Computed values

Within BEEF-vdW, Ga5Fe6Nb (space group Cmmm) is found to have a net magnetic moment of 0.0 μB per atom. RhSr2Se3F (space group Pnma) was studied in r2SCAN, where its net magnetic moment equals 0.0 μB per atom. AlFe3K4O8 (space group Cc) was studied in r2SCAN+U, where its net magnetic moment equals 0.0 μB per atom. AlFe2B2 (space group Cmmm) was studied in r2SCAN, where its net magnetic moment equals 0.6 μB per atom. As measured, AlFe2B2 (Cmmm) has a saturation moment per atom of 0.48 μB (2 K, saturation magnetisation). Within r2SCAN+U, V2Cu3O6 (space group C2/m) is found to have a net magnetic moment of 0.1 μB per atom. Rh6Zr4Y3B8 (space group P6/mmm) was studied in r2SCAN, where its net magnetic moment equals 0.0 μB per atom. RuTeS (space group Pca21) was studied in r2SCAN+rVV10, where its net magnetic moment equals 0.0 μB per atom. Co2Ba2O5 (space group I41/amd) was studied in r2SCAN, where its net magnetic moment equals 0.0 μB per atom. Th4CeLa2O13 (space group P1) was studied in r2SCAN, where its net magnetic moment equals 0.0 μB per atom. Within r2SCAN, bismuth sesquioxide (space group R32) is found to have a net magnetic moment of 0.0 μB per atom. FeY2S5 (space group P-1) was studied in HSE06+D3, where its net magnetic moment equals 0.0 μB per atom. V3BeN4 (space group P63mc) was studied in r2SCAN (remark: the magnetic order is undecided), where its net magnetic moment equals 0.1 μB per atom.